DFT results

With r²SCAN+rVV10, we obtain for TlPr4Te3 (I4/mmm) a formation energy per atom of -1.47 eV/atom.
Calculations on Li31MnO8SeCl15 (P2) with r2SCAN yield a B_0 of 43 GPa.
With r2SCAN, we obtain for PtCuZn2 (I4/mmm) a density of 12.07 g/cc, an energy relative to competing phases of 9 meV atom⁻¹, a cohesive energy of the solid of 3.53 eV/atom and an electronic DOS g(E_F) of 0.32 per eV per atom.
With r2SCAN, we obtain for Ag2Hg2SiS5 (C2) a computed minimum direct band gap of 0.80 eV.
Calculations on Zn3Be8SiTe12 (P1) with r²SCANh yield a bandgap calculated with spin–orbit coupling (SOC) of 1.05 eV, a density of 5.10 g/cc and an energy relative to competing phases of 101 meV atom⁻¹.
Calculations on ErNi2Al (P63/mmc) with r2SCAN yield a V/N of 15.9 Å3/atom.
Calculations on NaInSeS (R3m) with the study of doping limits (r²SCAN, against HSE06's band edges) yield a p-type doping limit relative to the valence band maximum of 0.33 eV, an n-type dopability limit below the conduction-band minimum (CBM) of 0.09 eV and a larger of the n-type and p-type doping limits of 0.33 eV.
Calculations on Cs2Mg2S3 (C2/m) with r²SCAN+rVV10 yield a formation energy per atom of -1.59 eV/atom.
With HSE06, we obtain for niobium pentoxide (I4/m) a computed minimum direct band gap of 4.02 eV. Measurements on Nb2O5 (orthorhombic T-phase, Pbam) find a band gap of 3.42 eV (powder, UV-vis spectroscopy).
With RPBE, we obtain for the (110) surface plane of Pr3Pt3Sb4 (I-43d) a *CH3 adsorption energy ΔE from RPBE of 0.83 eV.
With r²SCAN+rVV10, we obtain for CsW4Ni20Cu4Te4 (P4/mmm) a V/N of 15.5 Å3/atom.
With r2SCAN, we obtain for the (210) surface plane of La8Sc3Al4HfO24 (P4/m) a surface formation energy of 1.33 J/m2.
Calculations on Ta2S3 (P63/mmc) with r2SCAN yield a V/N of 18.4 Å3/atom.
Calculations on ScMoGe (Pnma) with PBEsol yield a ρ(300 K) of 32.1 μΩ-cm.
With r2SCAN, we obtain for the (10-14) surface plane of Ca3TbAu2As4 (R-3m) a workfunction of 4.46 eV.
With r2SCAN, we obtain for the (010) surface of BeSiAs2 (Pna21) a surface formation energy of 0.79 J/m2.
With r2SCAN, we obtain for In2VO4(AsO4) (Pmmn) a V/N of 13.3 Å3/atom.
With r2SCAN, we obtain for the (11-20) surface plane of Hf5Sn3 (P63/mcm) a surface formation energy of 1.64 J/m2.
Calculations on BaAuSb (F-43m) with r²SCANh yield a magnetic moment per atom of 0.00 Bohr magnetons per atom.
Calculations on NaLiSiB3 (R-3m) with r2SCAN yield a computed minimum direct band gap of 1.74 eV.
Calculations on Hf5Te4 (I4/m) with r2SCAN yield a specific surface energy of the easiest face in its most favourable termination of 0.39 J/m2 and a work function of the most stable termination of the lowest-energy surface of 4.66 eV.
With TASK, we obtain for BeAl2SiO6 (Pmna) a TASK-calculated energy separation between the lowest direct gap and the fundamental gap of 0.00 eV.
With r²SCAN+rVV10, we obtain for cesium auride (Pm-3m) a formation energy per atom of -0.33 eV/atom.
With r2SCAN, we obtain for V2AlB6 (R3m) a formation energy per atom of -0.46 eV/atom.
With r2SCAN, we obtain for a V_Pt⁰ center in Pt8Al (I4/mmm) (Pt-rich limit) a formation energy of 0.66 eV.
Calculations on the (011) surface plane of HfTa2Co2CuInSn2 (Imm2) (spin polarisation off) with r2SCAN (remark: may be polar) yield a surface formation energy of 2.25 J/m2.
With r²SCAN+rVV10, we obtain for AlGeO2(AsO4) (P1) a modulus of rigidity of 28 GPa and a Young modulus of 67 GPa.
Calculations on KLi2Sb (Fm-3m) with r²SCAN+rVV10 yield a density of 3.15 g/cc, an energy relative to competing phases of 54 meV atom⁻¹ and a cohesive energy of the solid of 2.37 eV/atom.
Calculations on Ba2BiNbO6 (R-3) with r2SCAN yield a formation energy per atom of -2.69 eV/atom.
Calculations on CsAgI2 (P4/nmm) with r²SCAN+rVV10 yield a formation energy per atom of -1.03 eV/atom.
With r²SCAN+rVV10, we obtain for pyrochlore Hg2Nb2O7 a density of 8.14 g/cc, an energy relative to competing phases of -18 meV atom⁻¹ and a cohesive energy of the solid of 5.23 eV/atom.
Calculations on AgIn3Te2Se3 (P1) with r²SCAN+rVV10 yield a modulus of rigidity of 15 GPa and a Young modulus of 40 GPa.